Cs3Bi2I6Cl3 (P-3m1): theory against experiment

Lattice constant a
- calculated, LDA: 8.029 Å
- calculated, rev-vdW-DF2: 8.244 Å
- calculated, AM05: 8.334 Å
- calculated, optB88-vdW: 8.264 Å
- calculated, r²SCANh: 8.335 Å
- calculated, r²SCAN+D3: 8.267 Å
- calculated, r²SCAN+D4: 8.291 Å
- calculated, HSE06: 8.381 Å
- calculated, PBE0: 8.376 Å
- calculated, PBE+D3: 8.256 Å
- calculated, PBE: 8.429 Å
- calculated, PBEsol: 8.187 Å
- calculated, revTPSS: 8.359 Å
- calculated, r2SCAN: 8.342 Å
- lab: 8.244 Å (trigonal layered <111> halide perovskite, 300 K, synchrotron powder XRD refinement)

Band gap
- calculated, r2SCAN: 2.39 eV
- calculated, SCAN: 2.20 eV
- calculated, G0W0 from r²SCAN, plus r²SCAN's shift by spin-orbit coupling, on the r²SCAN+rVV10 structure: 2.75 eV
- calculated, r²SCAN0, on the r²SCAN+rVV10 structure: 3.48 eV
- calculated, QSGW with the vertex, on the r²SCAN+rVV10 structure: 3.68 eV
- calculated, HSE06: 2.76 eV
- calculated, PBE0: 3.51 eV
- calculated, r²SCANh: 2.88 eV
- calculated, LDA: 1.68 eV
- calculated, revTPSS: 2.24 eV
- calculated, vdW-DF2: 1.78 eV
- calculated, PBEsol: 1.89 eV
- calculated, r²SCAN0: 3.62 eV
- calculated, PBE: 2.10 eV
- lab: 2.07 eV (optical gap)

Lattice constant c
- calculated, PBE0: 10.21 Å
- calculated, r²SCAN+rVV10: 9.941 Å
- calculated, r2SCAN: 10.11 Å
- calculated, PBEsol: 9.927 Å
- calculated, r²SCAN0: 10.07 Å
- calculated, HSE06: 10.12 Å
- calculated, HSEsol: 9.93 Å
- calculated, r²SCANh: 10.09 Å
- calculated, rev-vdW-DF2: 9.973 Å
- calculated, r²SCAN+D3: 9.988 Å
- calculated, r²SCAN-L: 10.09 Å
- calculated, PBE: 10.33 Å
- calculated, LDA: 9.695 Å
- calculated, vdW-DF-cx: 9.939 Å
- lab: 10.034 Å (trigonal layered <111> halide perovskite, 300 K, synchrotron powder XRD refinement)